Calculated properties

HfZr2TiSi8 (Amm2) by PET-OMAD-S (machine-learned potential) => bulk modulus 129 GPa
Cd₆Te₅Se (P31m), ε_biax = +2.4% in the (0001) plane, all other strains zero by PBE+D3 => orientationally averaged effective hole mass (harmonic average) 0.125 m0
CuGaSSe (P3m1), (11-20)-plane biaxial strain: +1% by PET-OMat-S (machine-learned potential) => strain energy 1.148 meV atom⁻¹, mean in-plane stress (negative in compression) 0.876 GPa
Ba3ZnP2Se (P4/mmm) by MACE-MPA-0 (machine-learned potential) => average volume per atom 35.0 Å^3/atom
Cs₅Sr₂As₃ (I4/mmm), (100)-plane biaxial strain: -0.75% by PBE => strain energy 0.460 meV atom⁻¹, mean in-plane stress (negative in compression) -0.203 GPa
ZrTi₃Si₄ (Pm), (001)-plane biaxial strain: -1% by PBE => average volume per atom 15.5 Å^3/atom
CdAl₂SnO₆ (P-6m2) by MACE-MPA-0 (machine-learned potential) => average volume per atom 12.8 Å^3/atom
Sb₂Ge₂S₅, free-standing 2D crystal by r2SCAN => electron affinity (EA) 4.84 eV
Hf2Ti3VN6 (Cm), +1.5% uniaxial strain along [001] by PBEsol => largest Hf–ligand distance in the first coordination shell 2.241 Å, avg. transverse strain εT -0.362 %
CdPb₄Se₅ (I-4m2) by PET-MAD-S 1.6 (machine-learned potential) => enthalpy of formation -0.49 eV/atom
Rb₂MnTe₂ (Ibam) by PBE => crystal density 3.923 g/cm3, mean NN distance 3.152 Å, length of lattice vector a 7.712 Å, lattice parameter b 14.79 Å, c lattice constant 7.138 Å, average distance from the Te site to its 2 nearest neighbors 2.763 Å [measured: a = 7.667, b = 14.571, c = 6.996 Å (diffraction, on the paper's own axes)]
Ta₃VO₁₀ (Cm) by RPBE => calculated minimum direct band gap 0.875 eV
SnZnS₂ (Cm) by r2SCAN+rVV10 => average electron effective mass 0.27 m0
Hf₄CN₃ (Pm-3m) by PBE => DOS near EF (about ±0.2 eV) 0.262 states/eV per atom, Voigt–Reuss–Hill shear modulus 174.4 GPa, VRH Young's modulus 429.0 GPa, C11 570.5 GPa, C12 112.2 GPa, C44 145.1 GPa
AuScF₄ (R-3m) by r2SCAN => average volume per atom 13.5 Å^3/atom
CdMgC₂S₆ (R-3) by PBE => enthalpy of formation -0.16 eV/atom
WMoN₂ (P-3m1) by PBE (remark: without LO-TO splitting) => highest phonon wavenumber at q = 0 (without LO–TO splitting) 595 cm^-1
tantalum dioxide fluoride (P4/mmm), under uniaxial strain of +1.5% in the [110] direction by PBEsol => average volume per atom 15.2 Å^3/atom
Y6ScInN8 (C2/m), +3% uniaxial strain along [100] by SevenNet-0 (machine-learned potential) => average volume per atom 14.4 Å^3/atom
ZrTaSe4, sheet, +1.6% biaxial strain in its plane by LDA => DOS near EF (about ±0.2 eV) 0.388 states/eV per atom, strain energy 5.761 meV atom⁻¹, avg. in-plane σ2D (tension > 0) 1.499 N/m
MoO3, sheet, +1.5% biaxial strain in its plane by PBEsol => mean NN distance 1.763 Å, out-of-plane distance between the outermost atoms 6.176 Å, shortest O–neighbor distance in the first coordination shell 1.673 Å, largest O–ligand distance in the first coordination shell 1.950 Å
In₃AlP₄ (P-43m) by SevenNet-0 (machine-learned potential) => average volume per atom 24.9 Å^3/atom
monoclinic dilithium sulfate, under uniaxial strain of -1.5% in the [010] direction by r2SCAN+D3(BJ) => calculated band gap Eg 7.06 eV
AlBNP (P-6m2) by revPBE+D3(BJ) => enthalpy of formation -0.41 eV/atom
RuAsP (Pmn2₁), uniaxial strain ∥ [001]: -2.25%, transverse dimensions constant by PET-MAD-S 1.6+D3(BJ) (machine-learned potential) => strain energy 9.830 meV atom⁻¹, axial stress under uniaxial loading (tensile positive) -9.375 GPa
HfTaSi₂ (R-3m), under uniaxial strain of -2% in the [11-20] direction by PBE => DOS near EF (about ±0.2 eV) 0.522 states/eV per atom, average vF 4.719 10⁵ m/s
AgCuSn2 (P-3m1) by PBEsol => crystal density 8.348 g/cm3, mean NN distance 2.661 Å, length of lattice vector a 4.215 Å, average distance from the Ag site to its 8 nearest neighbors 2.810 Å
Mg₃Cd₃SeTe₅ (P3m1), strained +1.5% in shear between [11-20] and [1-100] by PET-OMat-S (machine-learned potential) => strain energy 0.304 meV atom⁻¹, τ 0.189 GPa
willemite-II Si3N4 (I-43d), +3% uniaxial strain along [001], other dimensions held by PBE => strain energy 9.963 meV atom⁻¹, axial stress under uniaxial loading (tensile positive) 10.79 GPa
NaLiCu₂Se₂ (P4mm), under uniaxial strain of +3% in the [001] direction by GW (G0W0@PBE) => calculated band gap Eg 0.80 eV
BaNiO3-type barium titanium trisulfide by r2SCAN => average volume per atom 23.3 Å^3/atom [measured: volume = 22.92 Å³/atom (diffraction)]
CoNiAl2 (P4/mmm) by PBE => length of lattice vector a 4.053 Å, c lattice constant 2.902 Å, crystal density 5.976 g/cm3, mean NN distance 2.493 Å